Task: estimate the r²SCAN0 result for CaZrO3 in R3c.
Answer: theoretical VBM–CBM gap 7.2 eV

Q: What does r²SCAN give for the (001) surface of Ca7Ge3N2 in I4/mmm?
A: The electron work function is 3.3 eV.

Measurements on PbPdO2 (Imma) find a volume of 15.05 Å³/atom (diffraction).
Q: What does r²SCAN+rVV10 give for PbPdO2 in Imma?
A: The mean atomic volume is 15 Å³ per atom.

Q: What does r²SCAN give for CuAl3As2Se2 in P-4m2?
A: The E_form is -0.7 eV per atom.

Task: estimate the r²SCAN result for LaPt2Si in Cmcm.
Answer: net magnetization 0.0 μB per atom

Task: estimate the r²SCAN result for CdGaSbS in R3m.
Answer: theoretical E_g^dir 0.24 eV

Q: What does r²SCAN give for the (331) facet of ZrAuIn in F-43m (remark: may be polar)?
A: The E_surf is 1.7 J m-2.

Task: estimate the r²SCAN+rVV10 result for B1 NdSb.
Answer: incompressibility 62 GPa

Task: estimate the HSE result for Ag2HfS3 in Cmce.
Answer: theoretical VBM–CBM gap 2.0 eV

Q: What does r²SCAN give for Sr2NiRh2 in Cmce?
A: The mean atomic volume is 22 Å³ per atom.

Q: What does G0W0 from r²SCAN give for ordered Ba0.2Sr0.8O in C2/m?
A: The theoretical minimum direct gap minus fundamental gap from G0W0, excluding exciton binding is 0.05 eV.

Task: estimate the r²SCAN result for HgCd4S5 in R3m (remark: the crystal is unstable).
Answer: decomposition energy for release of solid S 0.39 eV per S atom

Q: What does r²SCAN give for the (114) facet of ZrGeO4 in I41/a?
A: The E_surf is 1.3 J m-2.

Q: What does r²SCAN give for Ba5Ru2O10 in P63/mmc?
A: The maximum on-site magnetic moment is 1.43 μ_B, the volume magnetization μ_0M is 0.00 T and the energy of the lowest non-ferromagnetic order relative to the ferromagnetic state is -43 meV per magnetic atom.

Task: estimate the r²SCAN result for Mo2CoB2 in Immm.
Answer: incompressibility 327 GPa

In experiments on SrRuO3 (Pnma), the ordered moment is 1.4 μB (for Ru, at a low temperature, by neutron diffraction, on a powder) and the saturation magnetisation is 0.25 T (orthorhombic, 0 K).
Q: What does r²SCAN give for SrRuO3 in Pnma?
A: The maximum on-site magnetic moment is 1.13 μ_B, the volume magnetization μ_0M is 0.38 T, the magnitude of the spin polarization at the Fermi level is 100 % and the energy of the lowest non-ferromagnetic order relative to the ferromagnetic state is 81 meV per magnetic atom.

Q: What does r²SCAN give for CrGa4 in Im-3m?
A: The incompressibility is 101 GPa.

Task: estimate the r²SCAN+U result for MgMnF5 in P-1.
Answer: shear modulus G 38 GPa and Young's modulus (Y) 95 GPa

Q: What does r²SCAN give for Li4Pt3Si in R32?
A: The mean atomic volume is 14 Å³ per atom.

Task: estimate the r²SCAN result for CePd2Al2 in P4/nmm.
Answer: E_form -0.9 eV per atom

Task: estimate the r²SCAN+U result for MnSn(PO4)2 in P21/m.
Answer: mean atomic volume 12 Å³ per atom

Q: What does r²SCAN give for ScAl2F9 in P-3m1?
A: The net magnetization is 0.0 μB per atom.

Task: estimate the GGA-PBEsol result for La3Ge in P42/n.
Answer: mean atomic volume 30 Å³ per atom

Task: estimate the r²SCAN result for Ti3SbN in Cmcm.
Answer: shear modulus G 63 GPa and Young's modulus (Y) 166 GPa

Task: estimate the r²SCAN result for Sn4S5 in I4/m.
Answer: E_form -0.4 eV per atom

Q: What does r²SCAN+DMFT at 600 K with a fixed double counting and no 4f levels on trivalent Ce give for CeNiBC in P4/nmm?
A: The DMFT magnetic-ion character of the band-edge states (lesser of the two edge values, 0 if there is no gap or a broad band defines it) is 0.00 %.

Task: estimate the r²SCAN+rVV10 result for CsAl3(Se2O5)3(SeO3)2 in P-62c.
Answer: ρ 4.08 g/cc, formation energy with respect to competing phases -23 meV/atom and cohesive energy of the solid 4.33 eV per atom

Q: What does r²SCAN+U give for gamma-Fe2WO6?
A: The net magnetization is 0.0 μB per atom.

Task: estimate the r²SCAN result for the (100) facet of Nd11Cu4In9 in Cmmm.
Answer: E_surf 1.2 J m-2

Q: What does r²SCAN0 give for LaMoO4 in C2/c?
A: The theoretical E_g^dir is 2.51 eV, the ρ is 6.10 g/cc and the formation energy with respect to competing phases is -10 meV/atom.

Q: What does DFT (HSE06) give for Bi2CuFeO6 in R3?
A: The HSE06 generalized Kohn–Sham gap underlying the G₀W₀ calculation is 1.28 eV.

Q: What does r²SCAN+rVV10 give for LiMgH3 in R3c (remark: the crystal is unstable)?
A: The energy required to liberate one H2 molecule is 0.78 eV per molecule.